DFT results

With DFT-LDA, we obtain for VPt2Te6 (space group #12) an electronic density of states near the Fermi level (within about 0.2 eV) of 0.622 states/eV per atom, a spin polarization around the Fermi energy of 49.92 % and a maximum local spin moment of 1.619 μB.
With GGA-PBE, we obtain for YVO3 (space group Imma) (-1% uniaxial strain along [010]) an electronic density of states near the Fermi level (within about 0.2 eV) of 0.538 states/eV per atom, a spin polarization around the Fermi energy of 99.94 % and a maximum local spin moment of 1.762 μB. Experimentally, unstrained YVO3 (distorted perovskite, below 71 K, Pnma) has an ordered moment of 1.6 μB (for V, neutron scattering).
Calculations on WIrO4 (space group #65) (uniaxially strained by -2.4% along [010], zero transverse strain) with PW91 yield an electronic density of states near the Fermi level (within about 0.2 eV) of 0.286 states/eV per atom, an E(ε) − E(0) of 11.01 meV/atom and a uniaxial stress (+ tensile, − compressive) of -13.36 GPa.
Calculations on CrFeB8 (space group #12) with GGA-PBEsol (remark: doubtful) yield an electronic density of states near the Fermi level (within about 0.2 eV) of 0.109 states/eV per atom.
With GGA-PBE, we obtain for GaBC (space group #187) an electronic density of states near the Fermi level (within about 0.2 eV) of 0.270 states/eV per atom and an average band velocity magnitude at E_F of 7.370 10⁵ m/s.
Calculations on SrFeO2 (space group #123) with GGA-PBE yield an electronic density of states near the Fermi level (within about 0.2 eV) of 0.483 states/eV per atom, an average band velocity magnitude at E_F of 3.529 10⁵ m/s, a spin polarization around the Fermi energy of -61.29 % and a maximum local spin moment of 2.705 μB. In experiments on it, the ordered moment is 3.6 μB (for Fe, 10 K, neutron powder diffraction).
With DFT-LDA, we obtain for FeMoSi2 (space group #4) an electronic density of states near the Fermi level (within about 0.2 eV) of 0.778 states/eV per atom, a spin polarization around the Fermi energy of 2.65 % and a maximum local spin moment of 0.517 μB.
Calculations on HgTiNSb (space group P3m1) (at 8 GPa) with DFT-LDA (remark: doubtful) yield an electronic density of states near the Fermi level (within about 0.2 eV) of 0.144 states/eV per atom.
Calculations on Li2FeNiO4 (space group #119) (+1.6% biaxial (110) strain at constant perpendicular cell length) with GGA-PBEsol (remark: doubtful) yield an electronic density of states near the Fermi level (within about 0.2 eV) of 0.563 states/eV per atom.
With PBE+U, we obtain for NbSn2O6 (space group #164) an electronic density of states near the Fermi level (within about 0.2 eV) of 0.332 states/eV per atom.
Calculations on PtHg4 (space group #229) with GGA-PBEsol yield an electronic density of states near the Fermi level (within about 0.2 eV) of 0.201 states/eV per atom, an intraband plasma frequency ω_p (isotropic average) of 3.249 eV and a directionally averaged resistivity–mean free path product of 31.54 10⁻¹⁶ Ω m².
With GGA-PBEsol, we obtain for TaWCSi (space group #12) (biaxially strained by +1.2% in the (001) plane) an electronic density of states near the Fermi level (within about 0.2 eV) of 0.414 states/eV per atom, an E(ε) − E(0) of 5.722 meV/atom and a mean in-plane stress (negative in compression) of 5.874 GPa.